Calculated properties

Q: What does HSE06 hybrid DFT give for Li₂B₂S₅ in #63?
A: The theoretical band gap Eg is 3.42 eV.

Q: What does HSE06 hybrid DFT give for NbO2 in C2/m?
A: The theoretical band gap Eg is 0.33 eV.
In the lab, NbO2 (I41/a) shows a band gap of 0.88 eV.

Task: estimate the HSE06 hybrid DFT result for NaSr₂InCl₆ in #146.
Answer: theoretical band gap Eg 4.40 eV

Q: What does r2SCAN meta-GGA give for Rb₂Eu(CO₃)₂ in #166?
A: The theoretical band gap Eg is 0.68 eV.

Q: What does HSE06 hybrid DFT give for Cs₃Y(BO₃)₂ in #164?
A: The theoretical band gap Eg is 4.35 eV.

Task: estimate the HSE06 hybrid DFT result for Na₂Ba₂UO₂S₄ in #2.
Answer: theoretical band gap Eg 2.56 eV

Task: estimate the HSE06 hybrid DFT result for C9H14F6N3P in P-1.
Answer: theoretical band gap Eg 5.76 eV

Task: estimate the HSE06 hybrid DFT result for Ba₂VS₄ in #11.
Answer: theoretical band gap Eg 1.45 eV

Task: estimate the HSE06 hybrid DFT result for MnGe₄Se₅ in #79.
Answer: theoretical band gap Eg 1.08 eV

Task: estimate the r2SCAN meta-GGA result for LaZr4S8 in R-3m.
Answer: theoretical band gap Eg 0.00 eV

Q: What does HSE06 hybrid DFT give for Ba₃Ca₂Bi₄ in #12?
A: The theoretical band gap Eg is 0.00 eV.

Task: estimate the HSE06 hybrid DFT result for SrCu2S2 in I41/amd.
Answer: theoretical band gap Eg 3.07 eV

Q: What does r2SCAN meta-GGA give for niobium dioxide fluoride in #74?
A: The theoretical band gap Eg is 2.53 eV.
Measurements on NbO2F (alloy, Pm-3m) find a band gap of 3.2 eV.

Task: estimate the HSE06 hybrid DFT result for K₂Cr₂SiSe₆ in #12.
Answer: theoretical band gap Eg 2.01 eV

Q: What does r2SCAN+rVV10 give for Pb2SnAt6 in C2/m?
A: The theoretical band gap Eg is 1.56 eV.

Task: estimate the GW (G₀W₀@r2SCAN) result for Ba₃CaTi₂O₈ in #164.
Answer: theoretical band gap Eg 6.57 eV